compound  space group  case  measured  functional  remark  result
TiRh3In2  Cmmm  -  -  BLYP  -  electronic DOS in a window of about ±0.4 eV centered on the Fermi energy 0.522 states/eV per atom
SrCaSb2O2Se3  Cm  -  -  PBEsol  -  average volume per atom 22.3 Å³ per atom
ordered CaRu2BSn0.5Si1.5  I4mm  -  -  HSE06  -  E_f -0.59 eV per atom
MgCdZn2Te4  R3m  Bi substituting for Te (next to 1 Cd and 3 Zn), 1 in 16  -  HSE06  -  computed energy gap between occupied and unoccupied states 0.000 eV
La3Rh2CuIn3  P-62m  -  -  PET-OMAD-S (machine-learned potential)  -  lowest optical-branch frequency at the BZ center (negative for an imaginary mode) 60.04 cm-1
ordered Mg0.25Cd0.5Zn0.25O  C2/m  (010) slab, 7.9 Å thin film  -  MACE-MPA-0 (machine-learned potential)  -  surface formation energy 1.24 J/m2
Pd2In  Pnma  (100) slab, 11.3 Å thin film  -  WC  -  work function φ 4.29 eV
Ru2NiAl3  P4/mmm  (110) surface, 8.4 Å film  -  HSE06  -  electronic DOS in a window of about ±0.2 eV centered on the Fermi energy 0.362 states/eV per atom
β-cadmium oxalate  -  Si substituting for C, 12.5% Si doping  -  HSE06  -  cell length a 6.087 Å; lattice constant b 5.360 Å; c lattice constant 6.590 Å; doped-site bond distance d_avg, averaged over the 2 nearest neighbours 1.581 Å; lattice volume change on a per-atom basis 3.189 %
AuSbTe2  Cmmm  neutral native Au interstitial, 32-site supercell, all Δμ = 0 relative to the elemental phases  -  r2SCAN+SOC  doubtful: it includes the strain energy of another functional's geometry  energy of formation 1.32 eV
rutile hafnium oxide  -  -  HfO2 (P21/c): volume 11.53 Å³/atom (diffraction)  PBEsol  -  average volume per atom 12.5 Å³ per atom
Cs2LiAgBrCl3  Pmm2  -  -  PBEsol  -  E_f -1.58 eV per atom
CuSn2GaO4  C2/m  -  -  r2SCAN+D3(BJ)-ATM  -  E_f -1.38 eV per atom
ordered YSc1.5In0.5N3  Pmm2  -  -  optB88-vdW  -  computed widest DOS gap near the Fermi level EF 0.527 eV; computed energy gap between occupied and unoccupied states 0.527 eV
LaRhGa  P4/nmm  neutral H interstitial, 24-atom host supercell  -  r2SCAN+D3(BJ)-ATM  -  electronic DOS in a window of about ±0.4 eV centered on the Fermi energy 0.625 states/eV per atom
LiWF6  Fm-3m  -  -  r2SCAN  doubtful: the average over energy may be far from the value at the Fermi level itself, and can even change the other way  electronic DOS in a window of about ±0.4 eV centered on the Fermi energy 0.982 states/eV per atom
LaPdBi2  -  (101) film, about 8 Å thick (on the ordered crystal's own axes), with Sb for the outermost Bi  -  HSE12  -  work function φ 4.36 eV
ordered HfSnS2.5Te1.5  Cm  neutral Te vacancy (4-fold site), 36-atom host supercell  -  PBEsol  doubtful: the average over energy may be far from the value at the Fermi level itself, and can even change the other way  electronic DOS in a window of about ±0.4 eV centered on the Fermi energy 0.234 states/eV per atom
Ga7PAs6  R3m  neutral Ga-on-As antisite defect (site 6 of 6), 42-atom host supercell  -  LDA  -  computed energy gap between occupied and unoccupied states 0.000 eV
Y3IrNi2Al3  P-62m  -  -  SevenNet-0 (machine-learned potential)  -  C44 23.47 GPa; Poisson's ratio (Hill) 0.398; longitudinal sound velocity vl (polycrystalline) 4.339 km s⁻¹; aggregate shear-wave velocity VS 1.790 km s⁻¹; elastic-constant Debye temperature TD 227.1 K
Pb3SSeTe  C2/m  F substituting for S, 1 in 6  -  SevenNet-0 (machine-learned potential)  -  substitution energy -2.11 eV
Li2BaSiSTe3  Cm  -  -  LDA  -  E_f -1.03 eV per atom
La5Ag4Cu  P4/mmm  -  -  PBEsol  -  electronic DOS in a window of about ±0.2 eV centered on the Fermi energy 1.087 states/eV per atom; G_VRH 16.08 GPa; VRH Young's modulus 44.15 GPa; C11 69.52 GPa; C12 49.57 GPa; C13 53.28 GPa
Ag2PdO2  C2/m  -  -  PBEsol  -  E_f -0.20 eV per atom